Formula, Symmetry, System, Method, Mean atomic volume [Å³/atom], expt.
Ni3CdN, Pm-3m, +1% biaxial strain in the (001) plane, AM05, 11, unstrained Ni3CdN (Pm-3m): volume = 11.40 Å³/atom (diffraction)
β-cristobalite silica, I-42d, (110) in-plane biaxial strain of -1.5%, DFT (r2SCAN), 15, unstrained SiO2 (P3121): volume = 12.62 Å³/atom (diffraction)
rock salt niobium carbide, Fm-3m, +1.2% uniaxial deformation along [110], MEAM (force field), 12, unstrained NbC (Fm-3m): volume = 11.16 Å³/atom (diffraction)
Al1 Cu1 Ti2, P3m1, -, DFT (r2SCAN), 15, -
B3 aluminum phosphide, -, -, revTPSS, 21, -
Al3 P1 Sb2, I-4m2, -, DFT (PBE), 27, -
InAlN2, P3m1, +1.6% biaxial strain in the (0001) plane, DFT (r2SCAN), 13, -
Al1 B2 N3, Cmc2₁, -, PET-OMAD-S (machine-learned potential), 7, -
Ga1 In2 P3, I-4m2, -, DFT (PBEsol), 24, -
Al, Fm-3m, -, DFT (PBEsol), 16, volume = 16.60 Å³/atom (diffraction)
RbN2, I4/mmm, -, MACE-MPA-0 (machine-learned potential), 24, -
antifluorite lithium oxide, -, 4 GPa, SCAN, 8, Li2O (Fm-3m) at ambient pressure: volume = 8.19 Å³/atom (diffraction)
C2 Ta1 Ti1, P4/mmm, -, PET-OMAD-S (machine-learned potential), 10, -
Co3NiAl4, Im-3m, -, DFT (PBEsol), 11, -
half-Heusler NbCoSb, F-43m, -, DFT (PBEsol), 17, -
Mo1 N2 W1, P-6m2, -, DFT (r2SCAN), 10, -
rock salt calcium oxide, -, 20 GPa, PBE+D3(BJ), 12, "CaO (Fm-3m) at ambient pressure: volume = 13.92 Å³/atom (298 K, diffraction)"
KLiS, F-43m, -, DFT-LDA, 24, -
AlB2-type zirconium diboride, -, -, DFT-LDA, 10, volume = 10.18 Å³/atom (diffraction)
Cd1 Hg1 S2, P3m1, 4 GPa, PET-OMAD-S (machine-learned potential), 24, -
B2 MgAg, Pm-3m, 10 GPa, PBE+D4, 16, MgAg (Pm-3m) at ambient pressure: volume = 18.00 Å³/atom (diffraction)
B1 Nb1 Ti1, P3m1, -, vdW-DF-cx, 14, -
half-Heusler TiNiGe, F-43m, at 3 GPa, DFT (r2SCAN), 15, -
Mg3 O4 Zn1, Pm-3m, -, DFT (PBEsol), 9, -
beta-lithium aluminide, Fd-3m, (001) in-plane biaxial strain of +1%, DFT (PBE), 16, -
Mo2 Nb1, I4/mmm, -, DFT-LDA, 16, -
rock salt yttrium monosulfide, -, -, DFT (PBEsol), 20, volume = 20.65 Å³/atom (diffraction)
diamond cubic tin, -, (001) in-plane biaxial strain of +1%, PET-OMAD-S (machine-learned potential), 35, unstrained Sn (Fd-3m): volume = 34.19 Å³/atom (diffraction)
Al1 As2 In2 Sb1, I-4m2, -, MACE-MPA-0 (machine-learned potential), 29, -
Ga2 N1 P1, P3m1, -, PET-OMAD-S (machine-learned potential), 15, -
elpasolite cesium sodium bismuth chloride, -, -, DFT-LDA, 29, "volume = 31.87 Å³/atom (298 K, diffraction)"
brucite MgH₂O₂, P-3m1, (0001) in-plane biaxial strain of +3%, DFT-LDA, 8, unstrained MgH2O2 (P-3m1): volume = 8.20 Å³/atom (diffraction)